## MgCd2Sn3O6 (space group P4mm)
rev-vdW-DF2 results
energy of formation: -1.31 eV per atom

## 3C-AlN
LDA results
static permittivity: 8.4
expt.: AlN (F-43m): static permittivity 8.07 (film, from the ellipsometric dielectric function)

## Fe7Ni (space group Im-3m), +3% axial strain along [110] at fixed cross-section
EAM (force field) results
energy relative to the unstrained cell: 9.074 meV/atom
uniaxial stress, positive in tension: 8.037 GPa

## YGaO3 (space group R32)
r2SCAN results
remark: without LO-TO splitting
top optical phonon: 650 cm⁻¹

## MgAg6Zn (space group P4/mmm)
PBEsol results
volume: 16.4 Å³ per atom

## TmCo3Ge (space group P4/nmm)
PBE results
volume: 15.0 Å³ per atom

## InGaAlAs3 (space group P3m1)
r2SCAN results
remark: doubtful: it includes the strain energy of another functional's geometry
energy of formation: -0.47 eV per atom

## α-quartz SiO2 (space group P3_221), biaxial ε_∥ = -3%, (0001) plane
PBEsol+D3(BJ) results
calculated smallest direct gap: 6.066 eV
expt.: unstrained SiO2 (P42/mnm): optical gap 8.75 eV (single crystal, 290 K, optical absorption threshold)

## Cu2PbO2 (space group C2/c)
GLLB-SC results
calculated smallest direct gap: 2.648 eV
expt.: band gap 1.7 eV (powder, optical measurement)

## tetragonal BaFe2As2, +0.8% strain applied along the [001] axis
r²SCAN+SOC results
calculated band gap: 0.00 eV
expt.: unstrained BaFe2As2 (phase not stated): band gap 0 eV (a metal, no gap)

## NbW3Mo2 (space group Amm2), +2.25% strain applied along the [010] axis
r2SCAN results
remark: doubtful: the k-mesh, or the interpolation on it, may be too coarse
density of states within about 0.2 eV of the Fermi level: 0.412 states/eV per atom

## MoP2 (space group C2/m), -2% strain applied along the [010] axis
PBEsol results
longest distance from P to its first shell of neighbours: 2.776 Å
mean transverse strain: 0.346 %

## Co2Ni2GeSi3 (space group Pm)
PET-OMat-S (machine-learned potential) results
remark: without LO-TO splitting
top optical phonon: 405 cm⁻¹

## CdGeSe2, nanosheet
LDA results
calculated band gap: 0.20 eV

## Sn2Ge5Si (space group Pm)
PBEsol results
shortest distance from Ge to its first shell of neighbours: 2.435 Å
longest distance from Ge to its first shell of neighbours: 2.625 Å

## GaN, nanosheet
PBE results
electron affinity: 3.14 eV

## LiCoVF6 (space group P321)
r2SCAN results
net moment: 0.11 μB per atom

## Zr3STe5 (space group P3m1)
r²SCAN+D3(BJ) results
energy of formation: -1.19 eV per atom

## Ir5Sn7 (space group I4mm)
PBE results
volume: 20.5 Å³ per atom

## rock-salt InN (space group Fm-3m)
PBEsol results
shear modulus (Hill average): 105.8 GPa
Young's modulus (Hill average): 265.9 GPa
elastic constant C11: 292.0 GPa
elastic constant C12: 126.6 GPa
elastic constant C44: 124.9 GPa
Poisson's ratio (Hill average): 0.256

## PtPdSi (space group F-43m), biaxial ε_∥ = -1.5%, (001) plane
PET-MAD-S 1.6 (machine-learned potential) results
energy relative to the unstrained cell: 3.813 meV/atom
mean in-plane stress, positive in tension: -2.461 GPa

## Ba2LuNi3O7 (space group Pmmm)
PBE+U results
volume: 13.4 Å³ per atom

## Ga2S2Te (space group I4_1md), biaxial ε_∥ = -3.6%, (001) plane
PBEsol results
hole mass (harmonic mean over directions): 0.425 m_e
energy relative to the unstrained cell: 14.88 meV/atom
mean in-plane stress, positive in tension: -2.637 GPa

## SnAs2S4 (space group Pnma)
PET-MAD-S 1.6 (machine-learned potential) results
bulk modulus: 16 GPa